Simulation summary

scheelite-type hafnium germanate; rev-vdW-DF2 (remark: doubtful); direction-averaged hole mass m_h (harmonic mean): 3.925 m₀
CdZnHg2Te4 [P-42m], +3% strain applied along the [001] axis; CHGNet 0.3.0 (machine-learned potential); strain energy: 0.482 meV/atom; applied uniaxial stress (σ > 0 for tension): 0.148 GPa
ordered Zr0.5Hf0.5O2 [P-4m2]; r2SCAN; theoretical density: 8.306 g/cm³; mean nearest-neighbour (NN) spacing: 2.064 Å; unit-cell edge length a: 3.582 Å; unit-cell parameter c: 5.200 Å; Hf-site bond length averaged over the 4 nearest neighbours: 2.057 Å
SnWO5 [Pmc21]; r2SCAN; longest O bond length in the first coordination shell: 1.976 Å
CrTiN2 [P63/mmc], same cell size and shape as CrMoN2; PBE; net spin moment: 0.44 μ_B/atom
NaLaTi2O6 (sodium lanthanum titanate) [I-42m]; PBE (remark: doubtful); direction-averaged hole mass m_h (harmonic mean): 1.994 m₀
CdBe2Ge2 [P4/nmm]; r2SCAN; electronic density of states near the Fermi level (within about 0.2 eV): 0.206 states/eV per atom
MoSe2, sheet, -0.5% biaxial strain in its plane; revPBE; EA: 3.92 eV
Li2TaNbS6 [R3]; PBE (remark: doubtful: it includes the strain energy of another functional's geometry); enthalpy of formation: -0.95 eV atom⁻¹
Zr2N2S [Immm]; HSE06@PBE; calculated VBM–CBM gap: 2.99 eV [observed: Zr2N2S (P63/mmc): optical gap = 2.9 eV (film, nanostructure, 99 nm, ellipsometry)]
PdP6H12O4 [C2/m]; revTPSS; electronic density of states near the Fermi level (within about 0.4 eV): 0.131 states/eV per atom
Ba3TaTi2O9 [P4/mmm], -1.5% strain applied along the [100] axis; revPBE; calculated VBM–CBM gap: 0.00 eV
α-lead monoxide [P4/nmm]; LDA; mean atomic volume: 19.4 Å³ per atom [observed: volume = 19.64 Å³/atom (diffraction)]
HfMo2Nb2N5 [I4mm]; PBEsol (remark: doubtful); electronic density of states near the Fermi level (within about 0.2 eV): 0.408 states/eV per atom
IrCo3Si4 [R3], -2% equibiaxial strain in (0001); MACE-MPA-0 (machine-learned potential); lowest optical-branch frequency at the BZ center (negative for an imaginary mode): 135.8 cm-1
L10 CoPt [P4/mmm]; LDA; lowest optical-branch frequency at the BZ center (negative for an imaginary mode): 173.5 cm-1
GaAlO3 [R3m]; PBE+D3(BJ); enthalpy of formation: -2.34 eV atom⁻¹
ordered Sn0.4Si0.6C [Cm]; MACE-MPA-0 (machine-learned potential); mean atomic volume: 12.6 Å³ per atom
Ga4Al2N3P3 [Cm]; MACE-MPA-0 (machine-learned potential); mean atomic volume: 15.6 Å³ per atom
TaTiRu2Co2 [Imm2], -4.5% biaxial strain in the (010) plane; SevenNet-l3i5 (machine-learned potential); strain energy: 49.43 meV/atom; ⟨σ_∥⟩ (tension positive): -13.14 GPa
α-cesium lead tribromide; LAK; conduction-band effective mass: 0.26 m₀
ordered CdSe0.5S0.5 [P63mc]; MS2; mean atomic volume: 27.0 Å³ per atom
ordered BeTe0.25Se1.75 [F-43m]; PBE (remark: doubtful); electronic density of states near the Fermi level (within about 0.4 eV): 0.571 states/eV per atom
CdCoF4 [Cmmm]; vdW-DF-cx; lowest optical-branch frequency at the BZ center (negative for an imaginary mode): -67.10 cm-1
ordered Sn0.25Ge0.75 [P3m1]; LDA; mean atomic volume: 24.5 Å³ per atom
In4TeSeS2, two-dimensional (2D) nanosheet; PBEsol+D3(BJ) (remark: doubtful); ionization potential: 5.68 eV
TaWCo6 [P-6m2]; PBE; mean atomic volume: 11.7 Å³ per atom
InGaO3 [I4/mcm], at 3 GPa; SevenNet-l3i5 (machine-learned potential); mean atomic volume: 10.9 Å³ per atom [observed: InGaO3 (P63/mmc) at ambient pressure: volume = 11.42 Å³/atom (diffraction)]
In2GaAsSb2 [C2/m], C2-ordered, unlike-pair fraction 50%; PBEsol; calculated VBM–CBM gap: 0.00 eV
cubic lead zirconium oxide, under an applied pressure of 4 GPa; LDA; calculated lowest direct band-gap energy E_dir: 2.361 eV
Hf3Si3As8 [Imm2]; TPSS (remark: doubtful: it includes the strain energy of another functional's geometry); enthalpy of formation: -0.19 eV atom⁻¹
Cd4SeTe3 [P3m1], +1% biaxial strain in the (0001) plane; RPBE; calculated VBM–CBM gap: 0.48 eV